DFT results

With GGA-PBEsol, we obtain for Ag4GeS5SeSi (Cm) a volume per atom of 21.7 Å³ per atom.
With r²SCAN, we obtain for CdSr4Zn (Cmmm) a volume per atom of 39.1 Å³ per atom.
With LDA, we obtain for CoPd3 (P4/mmm) (-1% biaxial strain in the (001) plane) a volume per atom of 13.2 Å³ per atom.
Calculations on hexagonal TeZn (P63mc) with BEEF-vdW yield a volume per atom of 30.2 Å³ per atom. When TeZn (P63mc) is measured, the volume is 27.59 Å³/atom (diffraction).
Calculations on CaTl2I4 (C2/m) (at 3 GPa) with GGA-PBEsol yield a volume per atom of 33.5 Å³ per atom.
Calculations on AgCa2CuLa2P4 (Cm) with MACE-MPA-0 (machine-learned potential) yield a volume per atom of 24.6 Å³ per atom.
With LDA, we obtain for CsS2Y (R-3m) a volume per atom of 27.0 Å³ per atom.
Calculations on Li3Te4V (P-43m) with GGA-PBEsol (remark: doubtful: two programs disagree under PBEsol) yield a volume per atom of 33.7 Å³ per atom.
Calculations on Hf2Si (I4/mcm) (+2.4% biaxial strain in the (001) plane) with LDA yield a volume per atom of 18.4 Å³ per atom.
Calculations on Co2Lu (I41/amd) with r²SCAN yield a volume per atom of 14.6 Å³ per atom. Measurements on Co2Lu (Fd-3m) find a volume of 15.06 Å³/atom (diffraction).
With PET-MAD-S 1.6 (machine-learned potential), we obtain for Cl6KNaSn2 (R3) a volume per atom of 32.3 Å³ per atom.
With r²SCAN, we obtain for As2La3P (Immm) a volume per atom of 29.2 Å³ per atom.
With HISS+SOC, we obtain for AgBaIn6 (P4/mmm) a volume per atom of 27.6 Å³ per atom.
Calculations on AcN4PZn2 (I-42m) (+2.25% biaxial strain in the (100) plane) with r²SCAN yield a volume per atom of 12.8 Å³ per atom.
Calculations on Cd3STe4Zn2 (Imm2) with GGA-PBEsol yield a volume per atom of 29.6 Å³ per atom.
Calculations on AlGa2InSb4 (P-42m) (+1% biaxial strain in the (001) plane) with CAM-B3LYP yield a volume per atom of 30.7 Å³ per atom.
With GGA-PBEsol, we obtain for FeO2 (P42nm) (+0.8% uniaxial strain along [100]) a volume per atom of 8.7 Å³ per atom. Measurements on unstrained FeO2 (P1) find a volume of 14.21 Å³/atom (diffraction).
With r²SCAN, we obtain for Ni3RuSi8 (Pm-3m) a volume per atom of 13.4 Å³ per atom.
With LDA, we obtain for Ba2CaO5Sr2 (Cm) a volume per atom of 17.4 Å³ per atom.
Calculations on In2Pd (Fm-3m) with rSCAN yield a volume per atom of 21.7 Å³ per atom.
With GGA-PBEsol, we obtain for CdMg2Te3 (Cc) a volume per atom of 33.6 Å³ per atom.
Calculations on FeSi-type RuSi (P213) (-1.5% uniaxial strain along [001]) with HSE yield a volume per atom of 12.8 Å³ per atom.
Calculations on MgPt (P4/mmm) with HSEsol yield a volume per atom of 15.1 Å³ per atom.
With HISS, we obtain for BaZn2AlGe (Fmm2) a volume per atom of 22.0 Å³ per atom.